First-principles data

CrCaO4 (I41/amd)
functional: DFT-PBE
cell volume per atom: 14.1 Å^3/atom
observed: volume 13.89 Å³/atom (diffraction)

SrBaPI (R-3m)
functional: DD-RSH-CAM with spin-orbit coupling
computed energy gap: 2.57 eV

Mn5Br4Cl8 (P1)
functional: r2SCAN+rVV10
cell volume per atom: 24.3 Å^3/atom

MnLaO3 (P21/c)
functional: r2SCAN+U
density ρ: 6.59 g/cc
observed: MnLaO3 (orthorhombic perovskite, Pnma): density 6.57 g/cm³ (0.02% Mn4+, from lattice constants)

Th3PaO8 (R-3m)
functional: DFT-r2SCAN
net magnetic moment μ: 0.08 μB per atom

GaTl2Te3O12 (R-3m)
functional: DFT-r2SCAN
largest site-resolved magnetic moment: 0.11 μB
magnetic polarization J: 0.05 T
absolute DOS spin polarization at EF: 97 %
lowest energy among non-FM spin configurations, referenced to FM: 8.1 meV per magnetic atom

TlLu2AsSe2 (P-3m1), gap: HSE06, wavelength: 589, thickness: 500
functional: an independent-particle absorption spectrum (r2SCAN, shifted to HSE06's gap)
computed absorption onset relative to the band gap: 1.46 eV
spread in the absorption edge across light polarizations: 0.04 eV
absorption coefficient at 589 nm: 0.00 per μm
maximum theoretical power conversion efficiency (PCE) of a solar absorber layer 500 nm thick: 4.0 %
real part of the complex refractive index at 589 nm: 3.59
optical birefringence at 589 nm: 0.029

CsCN (R3m)
functional: r2SCAN+rVV10
density ρ: 3.62 g/cc
energy relative to competing phases: 100 meV atom⁻¹
crystal binding energy relative to isolated atoms: 4.85 eV per atom
observed: CsCN (Pm-3m): density 3.34 g/cm³

MoCaRa2O6 (Fm-3m)
functional: DFT-PBEsol
density ρ: 7.59 g/cc

GaCoMnV (F-43m)
functional: DFT-r2SCAN
computed energy gap: 0.00 eV

Cu3MnCaGe3 (P4/nmm)
functional: r2SCAN+rVV10
net magnetic moment μ: 0.00 μB per atom

CuTiB (Pnma)
functional: DFT-r2SCAN
E_form: -0.43 eV per atom

USb2O6 (C2/m)
functional: r2SCAN+D4
E_form: -2.28 eV per atom

I-phase MoCu2S4
functional: r2SCAN+rVV10
exfoliation energy (E_exf): 19.5 meV/Å^2
monolayer ionization potential: 5.92 eV
areal magnetization of an isolated monolayer: 0 μB per nm²
computed monolayer Eg,dir − Eg: 0.42 eV
computed bandgap difference ΔEg (isolated layer minus bulk crystal): 0.15 eV

AuRbF4 (C2/m)
functional: DFT-HSE06
computed energy gap: 4.89 eV

NaYF4 (I41/amd)
functional: DFT-HSE06
E_form: -3.86 eV per atom
observed: NaYF4 (alloy, P-6): formation enthalpy -2311 kJ/mol (298 K, oxide melt solution calorimetry)

NaKS (Pnma)
functional: DFT-PBE
net magnetic moment μ: 0.00 μB per atom

TlLuSe2 (P63/mmc)
functional: r2SCAN+rVV10
cell volume per atom: 27.5 Å^3/atom

CdLu3 (P63/mmc)
functional: DFT-r2SCAN
incompressibility: 53 GPa

MnF2 (Fd-3m)
functional: DFT-r2SCAN
density ρ: 1.62 g/cc
energy relative to competing phases: 221 meV atom⁻¹
crystal binding energy relative to isolated atoms: 4.33 eV per atom
observed: MnF2 (P42/mnm): cohesive energy 294.8 kcal/mol; MnF2 (tetragonal, P42/mnm): density 3980 kg/m³, or 3.98 g/cm³ (298 K)

NiAs-type VP (P63/mmc)
functional: DFT-PBE
E_form: -0.84 eV per atom
observed: formation enthalpy -255.2 kJ/mol (298 K, relative to red phosphorus)

Cr4SrO6 (P21/m)
functional: r2SCAN+U
cell volume per atom: 12.2 Å^3/atom

TiCl2F (P42/mmc)
functional: HSE06+D3
largest site-resolved magnetic moment: 0.67 μB
magnetic polarization J: 0.00 T
lowest energy among non-FM spin configurations, referenced to FM: 0.0 meV per magnetic atom

AgNb2C (P63/mmc)
functional: DFT-r2SCAN
computed energy gap: 0.00 eV

MnGeO4 (I41md)
functional: DFT-r2SCAN
net magnetic moment μ: 0.00 μB per atom

BiYLi2 (Fm-3m)
functional: DFT-r2SCAN
E_form: -0.29 eV per atom

Mn2Gd2Cl (R-3m)
functional: DFT-PBE
E_form: -0.61 eV per atom

Ga3RhEu (Cmcm)
functional: DFT-r2SCAN
incompressibility: 88 GPa

CoFe3B4 (Pm)
functional: DFT-PBE
largest site-resolved magnetic moment: 1.40 μB
magnetic polarization J: 0.00 T
absolute DOS spin polarization at EF: 0.0 %
lowest energy among non-FM spin configurations, referenced to FM: -6 meV per magnetic atom

Na2(N3)F (C2/m)
functional: DFT-HSE06
computed energy gap: 5.63 eV

CdCl2 (P63mc)
functional: r2SCAN+rVV10
density ρ: 4.12 g/cc
energy relative to competing phases: -134 meV atom⁻¹
crystal binding energy relative to isolated atoms: 2.75 eV per atom
observed: CdCl2 (C19, R-3m): density 4.047 g/cm³; CdCl2 (R-3m): cohesive energy 177.6 kcal/mol, or 2.567 eV per atom (298 K)

RbYTe2 (P63/mmc)
functional: DFT-HSE06
computed energy gap: 2.04 eV